| formula | space group | case | functional | mean atomic volume [Å³/atom] | observed |
|---|---|---|---|---|---|
| Si2As2O | Cmc21 | -2.25% biaxial strain in the (100) plane | PET-OMat-S (machine-learned potential) | 20.1 | - |
| CuPt-ordered AlInP2 | - | - | PET-OMat-S+D3(BJ) (machine-learned potential) | 22.8 | - |
| HfS8Zr3 | P-4m2 | - | vdW-DF | 21.8 | - |
| Fe3NiPdPt | Amm2 | +0.8% uniaxial strain along [100] | SevenNet-0 (machine-learned potential) | 13.2 | - |
| SiWO5 | I4mm | - | PBEsol | 14.7 | - |
| Rh | Fm-3m | - | r²SCAN | 13.8 | volume 13.75 Å³/atom (diffraction) |
| Pb5S2SeTe2 | R3m | - | LDA | 29.1 | - |
| Li4SiGeO6 | Cm | -2.4% uniaxial strain along [001] | vdW-DF2 | 10.9 | - |
| B12Th | Fm-3m | - | r2SCAN+rVV10 | 8.4 | - |
| CuGaS2 | P3m1 | -1% biaxial strain in the (10-10) plane | PBE | 19.3 | unstrained CuGaS2 (I-42d): volume 18.72 Å³/atom (diffraction) |
| LaNbO6Pb2 | Amm2 | - | PBE | 18.7 | - |
| AgAlCoCu | I-4m2 | - | PBEsol | 13.0 | - |